DFT results

Q: What does SOGGA give for Nb$_3$Ru [Fm$\bar{3}$m, No. 225]?
A: The V/N is 16.1 Å^3/atom.

Task: estimate the DFT-r2SCAN result for CdSb2 [P-3m1].
Answer: intrinsic resistivity at 300 K 26.4 μΩ cm

Task: estimate the DFT-PBEsol result for La$_2$CuZnAl$_6$ [P4mm, No. 99].
Answer: calculated bandgap energy 0.00 eV

Task: estimate the DFT-HSE06 result for SnCdSeTe [P4mm] (remark: without LO-TO splitting).
Answer: top zone-centre optical mode 145 cm-1

Task: estimate the DFT-PBEsol result for Ca$_3$AlGa$_2$Si$_2$TaO$_{14}$ [C2, No. 5].
Answer: electron effective mass 0.74 m₀

Task: estimate the r2SCAN+D4 result for BaSrZnTeO$_6$ [Cm, No. 8].
Answer: electron effective mass 0.28 m₀

Q: What does SevenNet-0 (machine-learned potential) give for HfZr$_2$VN$_4$ [Pmmm, No. 47]?
A: The G$_H$ is 68.63 GPa, the Young's modulus E in the Hill approximation is 188.9 GPa, the Poisson's ratio ν$_H$ in the Hill approximation is 0.376, the speed of sound (longitudinal, polycrystalline) is 6.383 km/s, the polycrystalline transverse sound velocity is 2.841 km/s and the Debye temperature from elastic constants is 423.8 K.

Task: estimate the PBEsol+D3(BJ) result for RbMg$_4$P$_2$As [P4/mmm, No. 123] (+3.6% [100] uniaxial strain) (remark: without LO-TO splitting).
Answer: top zone-centre optical mode 371 cm-1

Task: estimate the MS2 result for PbMg2SeTe2 [Cm].
Answer: electron effective mass 0.65 m₀

Task: estimate the PET-OMat-S (machine-learned potential) result for Mn$_5$Mo [C2/m, No. 12] (remark: without LO-TO splitting).
Answer: top zone-centre optical mode 281 cm-1

Q: What does HSE12s give for HfPt2S4Se2 [P-3m1]?
A: The calculated minimum direct band gap is 1.745 eV.

Q: What does PET-OMat-S (machine-learned potential) give for InAg$_2$Bi [Pm, No. 6] (under 8 GPa pressure) (remark: doubtful: it relaxed to a cell whose proportions differ from the given one's by over 8%; without LO-TO splitting)?
A: The top zone-centre optical mode is 165 cm-1.

Q: What does DFT-HSE06 give for lutetium disilicate [C2/m, No. 12] (remark: doubtful: it includes the strain energy of another functional's geometry)?
A: The enthalpy of formation is -3.40 eV atom⁻¹.

Task: estimate the DFT-r2SCAN result for MnP-type platinum monogermanide [Pnma, No. 62].
Answer: V/N 16.4 Å^3/atom
Experiment gives it a volume of 16.14 Å³/atom (diffraction).

Q: What does DFT-r2SCAN give for SrTiSi2O7 [Cmcm] (+0.75% uniaxial strain along [001])?
A: The static relative permittivity is 9.7.

Q: What does DFT-PBEsol give for CsLi2AsBr6 [R-3, #148]?
A: The static relative permittivity is 9.9.

Task: estimate the DFT-r2SCAN result for CdSb$_2$PbO$_6$ [R3, No. 146].
Answer: V/N 16.6 Å^3/atom

Q: What does BEEF-vdW give for YRuAl [P$\bar{6}$m2, No. 187]?
A: The V/N is 19.9 Å^3/atom.

Q: What does PBEsol0+SOC give for Ga$_5$P$_2$As$_2$Sb [R3m, No. 160]?
A: The calculated minimum direct band gap is 0.998 eV.

Q: What does DFT-PBEsol give for RbK4AuSb2 [R-3m, #166]?
A: The V/N is 36.5 Å^3/atom.

Task: estimate the PBE0+SOC result for Cd$_5$SSe$_3$Te [R3m, No. 160] (-2.4% [11$\bar{2}$0] uniaxial strain).
Answer: calculated minimum direct band gap 1.067 eV, total energy per atom referenced to zero strain 2.565 meV per atom and axial stress under uniaxial loading (tensile positive) -1.167 GPa

Q: What does DFT-r2SCAN give for CdIn$_2$HfO$_6$ [R3, No. 146] (at the lattice parameters of CdIn$_2$GeO$_6$) (remark: without LO-TO splitting)?
A: The top zone-centre optical mode is 711 cm-1.

Task: estimate the DFT-PBEsol result for MnNi [P4/mmm, No. 123] (at the lattice parameters of MnCu).
Answer: net magnetization 0.00 μ_B/atom

Task: estimate the DFT-PBEsol result for MgHfZnGa [Pmmm, No. 47].
Answer: polycrystalline transverse sound velocity 2.729 km/s and Debye temperature from elastic constants 349.8 K